Simulation summary

| Formula | Space group | System | Functional | Remark | Result | expt. |
|---|---|---|---|---|---|---|
| rhombohedral AgLaZn2 | R3m, rhombohedral | - | DFT-PBEsol | - | lowest zone-center optical phonon frequency (negative if imaginary) 56.86 1/cm; phonon contribution to the basal-plane electrical resistivity at room temperature 43.68 μΩ cm; 300 K lattice-scattering resistivity along c 167.0 μΩ cm; EPC constant λ 0.983; mean free path of electrons at room temperature 3.099 nm | - |
| orthorhombic AlIn4P4Sb | Imm2, orthorhombic | -0.75% [010] uniaxial strain | r2SCAN+rVV10 | - | E_strained − E_unstrained 0.419 meV atom⁻¹; tension-positive uniaxial stress -0.693 GPa | - |
| tetragonal SnTi2V | P4/mmm, tetragonal | - | RPA@r2SCAN | - | E_f -0.25 eV per atom | - |
| trigonal Ga4NP2Sb | P3m1, trigonal | -2% [1-100] uniaxial strain | HISS | - | volume per atom 19.3 Å³ per atom | - |
| tetragonal ordered MgTe0.5Se0.5 | P4/mmm, tetragonal | - | DFT-r2SCAN | - | density 4.516 g cm⁻³; mean nearest-neighbour (NN) spacing 2.856 Å; mean nearest-neighbour (NN) distance of selenium for a coordination number of 6 2.863 Å; mean nearest-neighbour (NN) distance of tellurium for a coordination number of 6 2.863 Å | - |
| D022 VPt3 | I4/mmm | +1.5% uniaxial strain along [110] | r2SCAN+SOC | - | D(E) averaged from about 0.2 eV below to about 0.2 eV above EF 0.801 states/eV per atom; maximum atom-resolved spin moment 1.315 μB; largest absolute orbital contribution to an atom's magnetic moment 0.060 μB | unstrained VPt3 (phase not stated): ordered moment = 1 μB (for V, 1.7 K, atomically ordered) |
| trigonal C4SiTaTi2 | P3m1, trigonal | pressure: 4.5 GPa | DFT-r2SCAN | - | D(E) averaged from about 0.2 eV below to about 0.2 eV above EF 0.442 states/eV per atom | - |
| orthorhombic AlInScSn | Pmmm, orthorhombic | - | PET-MAD-S 1.6 (machine-learned potential) | - | lowest zone-center optical phonon frequency (negative if imaginary) 93.26 1/cm | - |
| rhombohedral CrLaO3 | R-3c, rhombohedral | - | DFT-PBEsol | not the ground state | E_f -2.82 eV per atom | CrLaO3 (Pnma): formation enthalpy = -1536 kJ/mol (298.15 K, from solid-state cell emf measured at 875-1175 K) |
| monoclinic AgI4InRb2 | P2/m, monoclinic | - | SCAN+rVV10 | - | volume per atom 41.2 Å³ per atom | - |
| Ba3Mn2S6 | I4/mmm | - | optPBE-vdW | - | volume per atom 25.6 Å³ per atom | - |
| trigonal Bi2Hf3P2Ti | P3m1, trigonal | - | SevenNet-l3i5 (machine-learned potential) | - | lowest zone-center optical phonon frequency (negative if imaginary) 53.91 1/cm | - |